Computed values

Ca3Fe2O5Br2 [I4/mmm, no. 139] was studied in r2SCAN+U, where its cell volume per atom equals 16.1 Å³/atom.
AcSbTe [Pnma, no. 62] was studied in PBE, where its cell volume per atom equals 34.5 Å³/atom.
Within r2SCAN+rVV10, KLaTi2O6 [I-42m] is found to have a cell volume per atom of 11.8 Å³/atom.
ordered KI0.5Br0.5 [Fm-3m, no. 225] was studied in r2SCAN+rVV10, where its cell volume per atom equals 34.4 Å³/atom.
Th2N2S [P-3m1, no. 164] was studied in PBE, where its cell volume per atom equals 19.4 Å³/atom.
CuNiF6 (copper nickel fluoride) [P-1, no. 2] was studied in r2SCAN+U, where its cell volume per atom equals 10.9 Å³/atom.
cristobalite-type PON [I212121, no. 24] was studied in r2SCAN+rVV10, where its cell volume per atom equals 12.1 Å³/atom.
Within r2SCAN+rVV10, Zr3Pt3Sb4 (zirconium platinum antimonide) [I-43d, no. 220] is found to have a cell volume per atom of 20.9 Å³/atom.
rhombohedral La2NiMnO6 [R-3, no. 148] was studied in r2SCAN, where its cell volume per atom equals 11.5 Å³/atom.
Within PBE, MgMnO2 (magnesium manganese oxide) [R-3m, no. 166] is found to have a cell volume per atom of 10.3 Å³/atom.
LiReO4 [P3121] was studied in r2SCAN, where its cell volume per atom equals 16.9 Å³/atom. In experiments on LiReO4 (P-1), the volume is 14.47 Å³/atom (diffraction).
LiV2F7 (lithium vanadium fluoride) [C2221, no. 20] was studied in r2SCAN+rVV10, where its cell volume per atom equals 10.8 Å³/atom.
Within r2SCAN, LiFeScS3 [P6322] is found to have a cell volume per atom of 17.0 Å³/atom.
Cs2Te (cesium telluride) [Fm-3m, no. 225] was studied in r2SCAN, where its cell volume per atom equals 60.0 Å³/atom.
Bi2AlS2Cl5 [P-1, no. 2] was studied in r2SCAN+D4, where its cell volume per atom equals 26.6 Å³/atom.
LiGaB2O5 [P-1] was studied in r2SCAN, where its cell volume per atom equals 9.1 Å³/atom.